DFT results

We ran WC on hexagonal Al1 Ni1 P1 [No. 187] and found that its DOS within ~0.2 eV of EF is 0.373 states/eV per atom and its ⟨vF⟩ is 7.835 10⁵ m/s.
When InBSb2 [P-4m2] is calculated with r2SCAN, the DOS within ~0.2 eV of EF is 0.078 states/eV per atom.
When hexagonal germanium carbide [No. 187] is calculated with GFN1-xTB (tight binding), the DOS within ~0.2 eV of EF is 0.510 states/eV per atom, the ⟨vF⟩ is 6.751 10⁵ m/s and the relative energy vs. the R3m polymorph is 1259 meV atom⁻¹.
We ran r²SCAN+rVV10 on MgYNi2Bi2 [P-3m1] and found that its DOS within ~0.2 eV of EF is 0.433 states/eV per atom.
We ran TM on cubic trimolybdenum phosphide [No. 223] (on the lattice of V3P) and found that its DOS within ~0.2 eV of EF is 0.471 states/eV per atom.
We ran rev-vdW-DF2 on cubic Ag3 Cu1 [No. 221] and found that its DOS within ~0.2 eV of EF is 0.267 states/eV per atom.
We ran r2SCAN on tetragonal Cu1 Rh1 Sc1 Si2 [No. 119] and found that its DOS within ~0.2 eV of EF is 0.595 states/eV per atom.
When orthorhombic Ta1 W5 [No. 65] (-2.4% uniaxial strain along [001]) is calculated with HISS, the DOS within ~0.2 eV of EF is 0.215 states/eV per atom, the E_strained − E_unstrained is 11.88 meV atom⁻¹ and the tension-positive uniaxial stress is -10.13 GPa.
When hexagonal As1 C2 In1 Mo4 [No. 187] is calculated with r2SCAN, the DOS within ~0.2 eV of EF is 0.571 states/eV per atom.
When cubic Cu4 Rh1 Ti1 [No. 216] is calculated with r2SCAN, the DOS within ~0.2 eV of EF is 0.723 states/eV per atom, the Drude plasma energy ħω_p averaged over directions is 3.562 eV and the (ρλ)_avg over directions is 11.29 10⁻¹⁶ Ω m².
We ran vdW-DF3-opt1 on rhombohedral Ge3 Te4 [No. 166] (remark: doubtful) and found that its DOS within ~0.2 eV of EF is 0.535 states/eV per atom.
When C15b ZrNi5 is calculated with LDA, the DOS within ~0.2 eV of EF is 1.193 states/eV per atom and the largest single-site spin moment (m_max) is 0.000 Bohr magnetons.
When Ti2AlC [R-3m] is calculated with OFR2, the DOS within ~0.2 eV of EF is 0.357 states/eV per atom and the ⟨vF⟩ is 4.020 10⁵ m/s.
We ran SOGGA on rhombohedral Cu5 Mg1 [No. 155] and found that its DOS within ~0.2 eV of EF is 0.300 states/eV per atom.
When MnFe2ZnN [P4/mmm] (+1% biaxial strain in the (110) plane) is calculated with r²SCAN+rVV10, the DOS within ~0.2 eV of EF is 0.455 states/eV per atom, the degree of spin polarisation around EF is -66.19 %, the largest single-site spin moment (m_max) is 3.237 Bohr magnetons, the E_strained − E_unstrained is 2.168 meV atom⁻¹ and the avg. in-plane stress (+ = tension) is 3.046 GPa.
We ran LDA on cubic C1 Hf3 N3 Zr1 [No. 221] (-0.8% biaxial strain in the (110) plane) and found that its DOS within ~0.2 eV of EF is 0.272 states/eV per atom.
When MgCeSn [I4/mmm] is calculated with r2SCAN, the DOS within ~0.2 eV of EF is 0.529 states/eV per atom, the degree of spin polarisation around EF is 46.90 % and the largest single-site spin moment (m_max) is 1.048 Bohr magnetons. Experimentally, MgCeSn (Pnma) has an ordered moment of 1.45 μB (for Ce, 2 K, neutron powder diffraction).
We ran optB88-vdW on orthorhombic La1 Pd1 Pt4 [No. 65] and found that its DOS within ~0.2 eV of EF is 0.754 states/eV per atom.
We ran AM05 on tetragonal Ag1 O1 Sc1 [No. 129] and found that its DOS within ~0.2 eV of EF is 0.236 states/eV per atom.
When cubic Co1 Fe7 [No. 225] is calculated with HSE06, the DOS within ~0.2 eV of EF is 0.656 states/eV per atom, the degree of spin polarisation around EF is -63.50 % and the largest single-site spin moment (m_max) is 3.186 Bohr magnetons.
We ran PBEsol on hexagonal Au1 Ge1 Sr1 [No. 187] and found that its DOS within ~0.2 eV of EF is 0.448 states/eV per atom and its ⟨vF⟩ is 6.153 10⁵ m/s.
When ScZrRuRh [F-43m] is calculated with r2SCAN, the DOS within ~0.2 eV of EF is 0.334 states/eV per atom and the ⟨vF⟩ is 4.099 10⁵ m/s.
When rhombohedral ordered Ga2S0.5Se1.5Te [No. 160] is calculated with r²SCAN+D3(BJ), the DOS within ~0.2 eV of EF is 0.244 states/eV per atom.
We ran AM05 on tetragonal Cu1 Nb1 Rh1 [No. 107] and found that its DOS within ~0.2 eV of EF is 0.931 states/eV per atom and its ⟨vF⟩ is 2.200 10⁵ m/s.
When cubic La1 Ni4 Sc1 [No. 216] is calculated with r2SCAN, the DOS within ~0.2 eV of EF is 0.482 states/eV per atom, the Drude plasma energy ħω_p averaged over directions is 2.570 eV and the (ρλ)_avg over directions is 26.44 10⁻¹⁶ Ω m².
We ran r2SCAN on monoclinic Co1 Ni1 Zr2 [No. 11] (-0.5% biaxial strain in the (001) plane) and found that its DOS within ~0.2 eV of EF is 0.820 states/eV per atom, its E_strained − E_unstrained is 0.408 meV atom⁻¹ and its avg. in-plane stress (+ = tension) is -0.788 GPa.
When LaAgCuAl3 [P-6m2] is calculated with PBEsol, the DOS within ~0.2 eV of EF is 0.308 states/eV per atom, the polycrystalline shear modulus in the Voigt-Reuss-Hill approximation is 56.05 GPa, the polycrystalline Young's modulus (Hill) is 140.8 GPa, the elastic modulus C11 is 156.9 GPa, the elastic modulus C12 is 56.64 GPa and the elastic modulus C13 is 65.17 GPa.
When γ′-trinickel aluminide [No. 221] (+0.8% biaxial strain in the (001) plane) is calculated with WC, the DOS within ~0.2 eV of EF is 1.081 states/eV per atom, the ⟨vF⟩ is 2.165 10⁵ m/s, the degree of spin polarisation around EF is -18.18 % and the largest single-site spin moment (m_max) is 0.151 Bohr magnetons. Measurements on unstrained Ni3Al (cubic Cu3Au type (L1_2), Pm-3m) find an ordered moment of 0.075 μB (for Ni, magnetisation).
We ran SCAN on hexagonal C2 N2 Ta1 Zr3 [No. 187] and found that its DOS within ~0.2 eV of EF is 0.349 states/eV per atom.
We ran HSE06 on cubic niobium monoxide [No. 221] (+1% uniaxial strain along [111]) and found that its DOS within ~0.2 eV of EF is 0.233 states/eV per atom, its E_strained − E_unstrained is 1.337 meV atom⁻¹ and its tension-positive uniaxial stress is 3.529 GPa.
We ran LDA on BaZnCu2P2 [P-3m1] and found that its DOS within ~0.2 eV of EF is 0.101 states/eV per atom.
We ran r2SCAN on tetragonal Mg1 Pd3 Sc2 [No. 123] (remark: doubtful) and found that its DOS within ~0.2 eV of EF is 0.458 states/eV per atom.